## Y3Ru2In in P4/mmm
BEEF-vdW results
remark: without LO-TO splitting
highest zone-center phonon: 208 cm-1

## Rb₂SeI₄ in I4/mmm, on the lattice of K2SeI4
SevenNet-0 (machine-learned potential) results
remark: without LO-TO splitting
highest zone-center phonon: 151 cm-1

## BeZn₄Se₃Te₂ in Imm2, -0.5% uniaxial strain along [010]
r2SCAN meta-GGA results
remark: without LO-TO splitting
highest zone-center phonon: 483 cm-1

## KNaCu2Se2 in P-3m1
DFT-LDA results
remark: without LO-TO splitting
highest zone-center phonon: 229 cm-1

## D019 MoIr₃, -0.75% biaxial strain in the (0001) plane
r2SCAN meta-GGA results
remark: without LO-TO splitting
highest zone-center phonon: 215 cm-1

## Cs₂RbIrCl₆ in Fm3̄m
vdW-DF3-opt2 results
remark: without LO-TO splitting
highest zone-center phonon: 342 cm-1

## Ni3Zn in P4/mmm
HSE06 hybrid DFT results
remark: without LO-TO splitting
highest zone-center phonon: 272 cm-1

## Y₃PdIn₂ in P3̄m1
HSE06 hybrid DFT results
remark: without LO-TO splitting
highest zone-center phonon: 177 cm-1

## ordered NiTe₀.₂₅S₀.₇₅ in Pm, on the lattice of Be4TeS3
r²SCAN+rVV10 results
remark: without LO-TO splitting
highest zone-center phonon: 362 cm-1

## Ba₂TiZrO₆ in Amm2
DFT (PBEsol) results
remark: without LO-TO splitting
highest zone-center phonon: 711 cm-1

## rock-salt ScN, +3% biaxial strain in the (110) plane, other dimensions held
optB88-vdW results
remark: without LO-TO splitting
highest zone-center phonon: 240 cm-1
experimental value: ScN (Fm-3m): highest zone-centre phonon 340.7 cm⁻¹ (film, spectroscopic ellipsometry)

## HfZrRu₂Bi₂ in P4̄m2, on the lattice of HfZrRu2Sb2
PET-OMAD-S (machine-learned potential) results
remark: without LO-TO splitting
highest zone-center phonon: 205 cm-1

## CuAl₂Se₃Br in Cm
r2SCAN meta-GGA results
remark: without LO-TO splitting
highest zone-center phonon: 405 cm-1

## LaScInN₃ in Imm2
PET-OMat-S+D3(BJ) (machine-learned potential) results
remark: doubtful: it relaxed to a cell whose proportions differ from the given one's by over 8%; without LO-TO splitting
highest zone-center phonon: 499 cm-1

## Zn₄SnTe₅ in I4/mmm
MACE-MPA-0 (machine-learned potential) results
remark: without LO-TO splitting
highest zone-center phonon: 127 cm-1

## GaAl₂BN₄ in I4̄2m, -3% biaxial strain in the (001) plane, other dimensions held
DFT (PBEsol) results
remark: without LO-TO splitting
highest zone-center phonon: 886 cm-1

## HfNi₂Ga in Fm3̄m
DFT (PBEsol) results
remark: without LO-TO splitting
highest zone-center phonon: 197 cm-1

## TaCo₂Al in P4/mmm
DFT (PBEsol) results
remark: without LO-TO splitting
highest zone-center phonon: 349 cm-1

## AgZnInS3 in Cm
HSE06 hybrid DFT results
remark: without LO-TO splitting
highest zone-center phonon: 351 cm-1

## Cs₂AgRhCl₆ in P3̄m1
vdW-DF3-opt2 results
remark: without LO-TO splitting
highest zone-center phonon: 300 cm-1

## AgCuAl4 in P4/mcc
DFT (PBEsol) results
remark: without LO-TO splitting
highest zone-center phonon: 310 cm-1

## ordered Ba₀.₈Ca₀.₂Te in I4/mmm
PBE0 results
remark: without LO-TO splitting
highest zone-center phonon: 165 cm-1

## BeZnSnPbSb4 in I-4
PET-OMat-S (machine-learned potential) results
remark: without LO-TO splitting
highest zone-center phonon: 464 cm-1

## PdGa in Pm3̄m
HISS results
remark: without LO-TO splitting
highest zone-center phonon: 154 cm-1